1. TiTaZn [I4mm]: r2SCAN formation energy from the elements -0.02 eV/atom
2. PbGa<sub>2</sub>S<sub>4</sub> [No. 66]: r2SCAN formation energy from the elements -0.80 eV/atom
3. TlPbTe<sub>2</sub>Br<sub>2</sub> [No. 99]: r2SCAN+rVV10 formation energy from the elements -0.64 eV/atom
4. Sm<sub>2</sub>O<sub>2</sub>(SO<sub>4</sub>) [No. 15]: r2SCAN formation energy from the elements -2.94 eV/atom
5. TaH2 [P63mc]: r2SCAN formation energy from the elements -0.15 eV/atom
6. RbAsO2 [Pbcm]: r2SCAN+rVV10 formation energy from the elements -1.68 eV/atom
7. Ba2ScSbO6 [Fm-3m]: PBE formation energy from the elements -2.65 eV/atom
8. Ti4Tc [Pmmn]: r2SCAN formation energy from the elements -0.25 eV/atom
9. Na<sub>2</sub>Au<sub>3</sub>Ge [No. 166]: r2SCAN formation energy from the elements -0.32 eV/atom
10. YAgTe2 [R-3m]: r2SCAN+rVV10 formation energy from the elements -1.02 eV/atom
11. PdIn<sub>4</sub> [No. 124]: r2SCAN+rVV10 formation energy from the elements -0.23 eV/atom
12. K2SnCl6 [P21/c]: r2SCAN+rVV10 formation energy from the elements -1.79 eV/atom; vs experiment: K2SnCl6 (cubic, Fm-3m): formation enthalpy = -1482 kJ/mol
13. BiTeBr [No. 62]: r2SCAN+rVV10 formation energy from the elements -0.52 eV/atom; vs experiment: BiTeBr (P3m1): formation enthalpy = -127.2 kJ/mol (298 K, from decomposition vapour pressure data)
14. BaAg2Sb2 [I4/mmm]: r2SCAN formation energy from the elements -0.58 eV/atom
15. NaLuSe<sub>2</sub> [No. 166]: r2SCAN+rVV10 formation energy from the elements -1.94 eV/atom
16. SrThO<sub>3</sub> [No. 221]: HSE06 formation energy from the elements -3.20 eV/atom
17. Tl<sub>2</sub>SnF<sub>6</sub> [No. 164]: r2SCAN+rVV10 formation energy from the elements -2.49 eV/atom
18. NiTa2S5 [Cmcm]: r2SCAN+rVV10 formation energy from the elements -1.06 eV/atom
19. Cu<sub>5</sub>Zn<sub>4</sub>Ga [No. 12]: r2SCAN formation energy from the elements -0.11 eV/atom
20. MoRe<sub>2</sub>Si [No. 225]: r2SCAN formation energy from the elements -0.02 eV/atom
21. Ti<sub>4</sub>Nb<sub>11</sub>Cu [No. 215]: r2SCAN formation energy from the elements 0.04 eV/atom
22. LaSbS [No. 139]: r2SCAN formation energy from the elements -1.81 eV/atom
23. BaCuScS3 [Cmcm]: HSE06 formation energy from the elements -1.84 eV/atom
24. Sr<sub>3</sub>CaSi<sub>2</sub>S<sub>8</sub> [No. 1]: r2SCAN formation energy from the elements -1.79 eV/atom